Calculated properties

ordered In0.6Ga0.4P (R3m) was studied in PET-OMat-S (machine-learned potential), where its volume per atom equals 24.2 Å³/atom.
LaYSc2O6 (P-3m1) (biaxial ε∥ = -1%, (0001) plane) was studied in r2SCAN, where its volume per atom equals 14.2 Å³/atom.
LuTaO4 (Pc) was studied in PBE, where its volume per atom equals 12.3 Å³/atom. Experiment gives LuTaO4 (P2/c) a volume of 11.92 Å³/atom (diffraction).
Within PBEsol, PdNiV (P4/nmm) is found to have a volume per atom of 13.3 Å³/atom.